DFT results

Formula & Space group & Case & measured & Theory & Calculated minimum direct energy gap [eV] \\
\hline
Ba3HfTi2O9 & #38 & - & - & DFT (PBEsol) & 2.249 \\
InGa3Al2N6 & #156 & - & - & DFT (PBEsol) & 0.887 \\
coesite (silica) & - & -1.5% (001) biaxial strain & unstrained SiO2 (P42/mnm): optical gap = 8.75 eV (single crystal, 290 K, optical absorption threshold) & DFT (PBEsol) & 5.928 \\
ScGaAl2N4 & #6 & - & - & DFT (PBEsol) & 3.323 \\
Li2TaNbO6 & #146 & +2.4% (0001) biaxial strain & - & DFT-LDA & 3.465 \\
CaMgCl4 & #12 & uniaxial ε_[010] = +2%, ε_⊥ = 0 & - & r2SCAN0 & 7.526 \\
zinc telluride & #216 & +0.75% (001) biaxial strain & unstrained ZnTe (cubic, F-43m): band gap = 2.26 eV (300 K) & HSE06@PBE & 2.123 \\
SnSi2 & Imm2 & - & - & GW (G0W0 from PBE) & 1.121 \\
Ga5AlP6 & #6 & +3% (001) biaxial strain & - & HSE06@PBE & 2.028 \\
SiGe7 & #215 & - & - & GW (G0W0 from PBEsol) & 0.917 \\
cubic LaAlO3 & Pm-3m & - & LaAlO3 (R-3c): band gap = 5.6 eV (single crystal, optical measurement) & PBEsol+SOC & 3.446 \\
Cd8S5Se3 & #156 & - & - & HSE03 & 1.471 \\
cubic KCdF3 & Pm-3m & - & - & GW (G0W0 from PBE) & 7.918 \\
Na2Ag2SeTe & #99 & - & - & HSE06@PBE & 0.948 \\
MgCd2ZnS4 & #8 & - & - & PBE0 & 3.510 \\
CsCdN3O6 & #146 & - & - & mBJ & 4.076 \\